AuVO$_3$ (No. 63) / r²SCAN / formation energy per atom: -1.73 eV per atom
In4AsP3 (P-43m), (310) surface / r2SCAN+rVV10 / specific surface energy: 0.96 J m-2
BaCu10MnSb4S13 (Fmm2) / HSE06 / volume: 20.8 Å3/atom
bismuth tetroxide (BiO$_2$) (No. 83) / r2SCAN+rVV10 / volume: 19.4 Å3/atom [observed: BiO2 (P21/m): volume = 23.80 Å³/atom (298 K, diffraction)]
CsTi$_{15}$AlSn$_4$Bi$_4$ (No. 187) / r2SCAN+rVV10 / formation energy per atom: -0.33 eV per atom
V2O5 (Fdd2) / r²SCAN / dimensionless Fröhlich parameter α (electrons): 2.89 / binding energy of the large electron polaron: 295.1 meV / effective mass of the large electron polaron: 5.140 m_e / hole Fröhlich coupling constant α: 5.57 / electronic dielectric constant used for the polaron calculation: 3.31 / ε$_{static}$ (polaron model input): 6.1
MgCd$_2$BeS$_4$(110) surface (No. 31) / r²SCAN / ionization potential (IP): 6.70 eV
Sc$_2$Rh$_3$Al$_9$ (No. 15) / r²SCAN / volume: 15.8 Å3/atom
orpiment (diarsenic trisulfide) / optB86b-vdW / volume: 22.9 Å3/atom [observed: volume = 23.14 Å³/atom (diffraction)]
Zn$_7$BeTeSe$_7$ (No. 156) / r²SCAN / formation energy per atom: -0.79 eV per atom
Ti2SnO6 (P-31m) / HSE06 / calculated band gap: 3.53 eV
Zr7N9 (P-31m), face: (0 0 1) / a learned potential, on slabs that it relaxed and DFT didn't / ⟨γ⟩_Wulff (MLIP-relaxed slabs, not DFT-relaxed): 1.59 J m-2 / area fraction of the dominant facet family in the Wulff shape (MLIP-relaxed slabs, no DFT relaxation): 53 % / flatness of the equilibrium crystal shape from slabs relaxed with a machine-learning potential rather than DFT: 1.38 / elongation of the equilibrium crystal shape from slabs relaxed with a machine-learned potential rather than DFT: 1 / ECS sphericity from MLFF-relaxed slabs without DFT relaxation: 0.88 / Wulff area fraction of {001} from slabs relaxed with a machine-learned potential and not with DFT: 17 %
2H delafossite AuAlO$_2$ / r²SCAN / crystal density: 9.55 g/cm³ / formation energy ΔE$_{cp}$ relative to the most competing phases: 15 meV/atom / E$_{coh}$ per atom: 5.26 eV per atom
SnAs (Pbam) / r2SCAN+rVV10 / formation energy per atom: -0.05 eV per atom
Ca$_3$GeS$_4$ (No. 59) / HSE06 / calculated smallest direct gap: 3.04 eV / crystal density: 2.93 g/cm³
Si-wadeite (potassium tetrasilicate) / r²SCAN / electronic part of the relative permittivity at the r²SCAN level: 2.61
EuHf6WO16 (P1) / r²SCAN (remark: the magnetic order is undecided) / total magnetic moment per atom: 0.29 μB/atom
Sc$_2$Al$_2$S$_2$F$_7$ (No. 139) / SCAN / calculated band gap: 0.00 eV
Tl2SrCdF6 (Pmma) / r2SCAN+rVV10 / formation energy per atom: -2.78 eV per atom
Hf$_2$Hg$_2$N (No. 164) / r²SCAN / total magnetic moment per atom: 0.00 μB/atom
K$_2$Nb$_5$O$_8$(001) surface (No. 123) / r²SCAN / specific surface energy: 0.48 J m-2
PdAg3 (Pm-3m) / r²SCAN / total magnetic moment per atom: 0.00 μB/atom
Na3Y4AgSe6S2 (R-3m) / r²SCAN / formation energy per atom: -1.88 eV per atom
Ca8Gd15AuO32 (C2/m) / r²SCAN / Debye velocity v$_D$: 2.90 km/s / maximum speed of sound in any direction: 5.56 km/s / lowest elastic wave velocity along any direction: 2.18 km/s / polycrystalline specific acoustic impedance ρv_L: 31.9 MRayl / Cahill minimum thermal conductivity κ$_{min}$ at room temperature: 0.81 W m⁻¹ K⁻¹